Task: estimate the hybrid DFT (HSE06) result for Pd_Sb[0] in Ti8PdSi2Sb4 (C2) (30-atom cell).
Answer: density of states within about 0.4 eV of the Fermi energy 0.657 states/eV per atom

Q: What does SevenNet-l3i5 (machine-learned potential) give for the (010) surface plane of MnCoAlB2 (Amm2) (10.1 Å film)?
A: The surface energy γ is 2.63 J m-2.

Q: What does SevenNet-0 (machine-learned potential) give for TiCo3 (I4/mmm)?
A: The volume per atom is 11.6 Å³/atom.
Measurements on TiCo3 (Pm-3m) find a volume of 11.38 Å³/atom (diffraction).

Q: What does GW (G₀W₀@PBEsol) give for Tl_In (site 2 of 2) in CsYIn2Cl6 (R3) (1 in 6)?
A: The calculated maximum bandgap in the neighbourhood of the Fermi energy is 5.095 eV and the calculated energy separation between the highest filled and lowest empty states is 5.095 eV.

Task: estimate the PET-MAD-S 1.6 (machine-learned potential) result for CaMg2CdTe3Se (Immm).
Answer: formation energy -1.14 eV per atom

Q: What does OFR2 give for v_As[0] (next to 2 Hf, 3 La and 1 Zn) in LaZnHfAs3 (P21/m) (24-atom cell, from the pure elements) (remark: doubtful: it includes the strain energy of another functional's geometry)?
A: The formation energy is 2.57 eV.

Task: estimate the hybrid DFT (HSE06) result for Au_Cu in Pt2CuAl (P4/mmm) (1 in 8).
Answer: density of states within about 0.4 eV of the Fermi energy 0.168 states/eV per atom

Q: What does DFT-LDA give for the (100) surface plane of BaMgPtGe2 (I-4m2) (8.8 Å film)?
A: The density of states within about 0.2 eV of the Fermi energy is 0.508 states/eV per atom.

Task: estimate the DFT (r2SCAN) result for P_Te (site 4 of 4) in HgZn7S4Te4 (P3m1) (1 in 12) (remark: doubtful).
Answer: net spin magnetization integrated over the cell 0.311 Bohr magnetons and maximum atom-resolved spin moment 0.055 Bohr magnetons

Q: What does hybrid DFT (HSE06) give for Cd5ZnSe5Te (P3)?
A: The calculated maximum bandgap in the neighbourhood of the Fermi energy is 1.503 eV and the calculated energy separation between the highest filled and lowest empty states is 1.503 eV.

Task: estimate the r²SCAN+rVV10 result for the (010) surface plane of Y2CrMnO6 (P21/c) (5.6 Å film) (remark: not the ground state).
Answer: total magnetic moment per atom 0.70 μB per atom

Q: What does DFT (r2SCAN) give for Zr6AgGa (Pm-3)?
A: The a is 5.516 Å, the D_calc is 7.174 g cm⁻³, the average nearest-neighbor distance is 2.839 Å and the average distance between Ga and its 12 nearest neighbours is 3.083 Å.

Task: estimate the RS-DDH result for Ge_As in BaNi2As2O8 (R-3) (1 in 8).
Answer: calculated maximum bandgap in the neighbourhood of the Fermi energy 4.045 eV, calculated energy separation between the highest filled and lowest empty states 1.147 eV, net spin magnetization integrated over the cell 15 Bohr magnetons and maximum atom-resolved spin moment 1.747 Bohr magnetons

Task: estimate the DFT (r2SCAN) result for Al_Rh in Rh (Fm-3m) (1 in 27).
Answer: substitutional energy -1.93 eV

Q: What does DFT (r2SCAN) give for Ta3ReSe8 (Imm2)?
A: The density of states within about 0.4 eV of the Fermi energy is 0.364 states/eV per atom.

Task: estimate the DFT (r2SCAN) result for Sc_Fe in rhombohedral BiFeO3 (R3c) (1 in 8).
Answer: substitutional energy -5.11 eV

Task: estimate the BEEF-vdW result for Ca2AgZn4Ge3 (P-4m2).
Answer: density of states within about 0.4 eV of the Fermi energy 0.261 states/eV per atom

Task: estimate the hybrid DFT (HSE06) result for the (100) surface plane of La3IrPt2 (C2/m) (6.9 Å film).
Answer: workfunction 3.25 eV

Task: estimate the r²SCAN+rVV10 result for the (010) surface plane of CaPb2Te3 (Immm) (12.8 Å film).
Answer: ionization potential 4.66 eV

Q: What does DFT (r2SCAN) give for the (100) surface of BaZnOS (Pca21) (12.5 Å film)?
A: The ionization potential is 4.39 eV.

Task: estimate the PET-OMat-S (machine-learned potential) result for NiPt3TiSi3 (Cmm2).
Answer: volume per atom 14.2 Å³/atom

Q: What does hybrid DFT (HSE06) give for Co_i[0] in CoAl5 (I4/mcm) (24-atom cell)?
A: The density of states within about 0.4 eV of the Fermi energy is 0.251 states/eV per atom.

Task: estimate the hybrid DFT (HSE06) result for v_N[0] (site 2 of 3) in Hf4Zr2C3N3 (Pmm2) (24-atom cell, from the pure elements) (remark: doubtful: it includes the strain energy of another functional's geometry).
Answer: formation energy 3.29 eV

Q: What does DFT (PBEsol) give for the (001) surface plane of MnNiGe (Pnma) (3.5 Å film)?
A: The surface energy γ is 1.87 J m-2.

Q: What does SG4 give for Ru_Nb[0] in Nb2RuIr9 (P4/mmm) (48-atom cell)?
A: The density of states within about 0.4 eV of the Fermi energy is 0.783 states/eV per atom.

Q: What does vdW-DF3-opt2 give for TaNb2WSe8 (Pmm2)?
A: The density of states within about 0.4 eV of the Fermi energy is 0.598 states/eV per atom.

Q: What does PET-OMAD-S (machine-learned potential) give for MgInBi (F-43m)?
A: The GH is 4.94 GPa, the VRH-averaged elastic modulus E is 14.16 GPa, the elastic modulus C11 is 56.55 GPa, the elastic modulus C12 is 24.09 GPa, the elastic modulus C44 is 1.57 GPa and the Poisson's ratio (Voigt–Reuss–Hill average) is 0.432.

Q: What does DFT (r2SCAN) give for a neutral B interstitial in Sr5Al5Sn (P-6m2) (44-atom cell)?
A: The largest host-atom relaxation distance is 0.781 Å.

Q: What does DFT (r2SCAN) give for the (100) surface plane of Zr4IrGa (I422) (16.5 Å film)?
A: The surface energy γ is 2.03 J m-2.

Q: What does hybrid DFT (HSE06) give for a neutral Hg interstitial in Cd3Hg3SeTe5 (P3m1) (36-atom cell, from the pure elements) (remark: doubtful: it includes the strain energy of another functional's geometry)?
A: The formation energy is 1.05 eV.

Task: estimate the vdW-DF3-opt1 result for the (0001) surface of D024 ZrPd3 (P63/mmc) (20.7 Å film).
Answer: workfunction 4.83 eV

Q: What does BLYP give for v_Cu[0] in NiAgCu2 (P4/mmm) (32-atom cell, from the pure elements) (remark: doubtful: it includes the strain energy of another functional's geometry)?
A: The formation energy is 0.45 eV.